First-principles data

## triclinic C22H30CdCl2N10O6S2 (space group #2)
r²SCAN+rVV10 results
V/N: 10 Å^3/atom

## Mg3Cu8Ga (space group R3m)
r²SCAN results
ρλ along the worst axis: 11.6 ×10⁻¹⁶ Ω m²

## orthorhombic La2Cu2In (space group #55)
r²SCAN results
V/N: 24 Å^3/atom
measured: La2Cu2In (P4/mbm): volume 24.39 Å³/atom (diffraction)

## tetragonal MnAuAl2 (space group #123)
r²SCAN results
local magnetic moment on Mn: 3.42 Bohr magnetons
local magnetic moment on Al: -0.09 Bohr magnetons

## cubic HoRh3C (space group #221)
r²SCAN results
density of electronic states at ε_F: 0.090 per eV per atom

## monoclinic CaP2N4 (space group #9)
HSE results
calculated E_g (direct): 5.22 eV
calculated SOC-corrected band gap: 5.00 eV

## tetragonal Fe2RhPd (space group #123)
r²SCAN results
small-sphere absorption in water over the 400–700 nm range: 12 μm²/μm³
small-sphere absorption in water over the 700–1350 nm range: 5.0 μm²/μm³

## tetragonal TiCuGa2 (space group #123)
r²SCAN results
shear modulus μ: 75.2 GPa
E: 189 GPa
Poisson ratio: 0.26
calculated density: 7.31 g cm⁻³
K: 131 GPa
universal anisotropy index A^U: 0.13

## Cs4H2IBr (space group P2/m)
r²SCAN + SOC results
valence-band spin splitting: 0.00 meV
spin-splitting coefficient α_VB: 0.00 eV Å
conduction band spin-splitting energy: 0.00 meV
spin-splitting coefficient α for conduction electrons: 0.00 eV Å

## trigonal RbTlClF (space group #156)
r²SCAN+rVV10 shifted to the HSE06 gap results
refractive index at 589 nm (E ⊥ c): 1.86
refractive index along the c axis at 589 nm: 1.87

## monoclinic Sr2MnNpO6 (space group #14)
r²SCAN+U results
formation energy from the elements: -3.0 eV atom⁻¹

## monoclinic Zr3C2 (space group #12)
r²SCAN results
Im ε_inter at ħω = 3 eV: 9.3
Im ε_inter at ħω = 5 eV: 9.2

## K2Zr(AsO4)2 (space group P-3)
r²SCAN results
m_e*: 2.10 m_0

## monoclinic NiB4 (space group #8)
r²SCAN results
remark: metallic, and in good metals electrons carry most of the heat
bulk-to-shear modulus ratio: 1.91
longitudinal wave velocity: 8.47 km/s
transverse sound velocity: 4.70 km/s
average sound speed v_avg: 5.24 km/s
T_D: 795 K
minimum lattice thermal conductivity: 2.6 W/(m K)

## orthorhombic BaNiTiS3 (space group #63)
r²SCAN results
V_zz(Ba): 8.85 ×10²¹ V/m²
η_Q(Ba): 0.72
unsigned quadrupole coupling constant (QCC) of Ba: 50.5 MHz
maximum barium nuclear quadrupole resonance (NQR) frequency: 27.4 MHz
V_zz(Ni): -0.30 ×10²¹ V/m²
η_Q(Ni): 0.58

## tetragonal La2PoO2 (space group #139)
r²SCAN results
formation energy from the elements: -3.2 eV atom⁻¹

## monoclinic Ba2Mg5Zn4 (space group #12)
r²SCAN results
closest Zn–Zn contact distance: 2.43 Å
nearest-neighbour bond length d(Mg–Zn): 2.69 Å
nearest-neighbour bond length d(Ba–Zn): 3.44 Å

## rhombohedral La2Ni15Rh2 (space group #166)
r²SCAN results
n(La 5d) per atom summed over filled states: 2.5
band center ε_5d − E_F of occupied La states: -2.88 eV
n(La 4f) per atom summed over filled states: 0.2
band center ε_4f − E_F of occupied La states: -1.90 eV
n(Ni 3d) per atom summed over filled states: 8.8
band center ε_3d − E_F of occupied Ni states: -2.12 eV

## hexagonal La3Rh2PtSn3 (space group #189)
r²SCAN results
small-sphere absorption in water over the 400–700 nm range: 12 μm²/μm³
small-sphere absorption in water over the 700–1350 nm range: 3.5 μm²/μm³

## rhombohedral Sb2TeBr (space group #166)
r²SCAN+rVV10 results
DOS effective mass m_d* of the conduction band: 0.13 m_0
effective density of states at the conduction band edge at 300 K: 1.2e+18 cm^-3
gap to the next-higher conduction band: 0.43 eV
effective mass of holes: 0.55 m_0
DOS effective mass m*_DOS (holes): 1.0 m_0
effective density of states in the valence band at 300 K: 2.5e+19 cm^-3

## La2BiCuSe5 (space group Cmc21)
r²SCAN+rVV10 shifted to the HSE06 gap results
refractive index in the long-wavelength limit: 3.40
ε_inf: 11.6
refractive index n (λ = 589 nm): 4.16
long-wavelength birefringence: 0.111
Δn(589 nm): 0.486
threshold energy for direct absorption of 1 per micrometer: 1.56 eV

## monoclinic Ca4FeGa3O10 (space group #14)
r²SCAN+U results
V_zz(Fe): 7.16 ×10²¹ V/m²
η_Q(Fe): 0.38

## trigonal TlNpSnBr6 (space group #163)
r²SCAN+rVV10 shifted to the HSE06 gap results
refractive index at 589 nm (E ⊥ c): 2.03
refractive index along the c axis at 589 nm: 2.01

## orthorhombic SrCaMg4Pt2 (space group #38)
r²SCAN results
C11: 81.3 GPa
C12: 45.2 GPa
C13: 28.6 GPa
C22: 77.4 GPa
C23: 32.7 GPa
C33: 62.6 GPa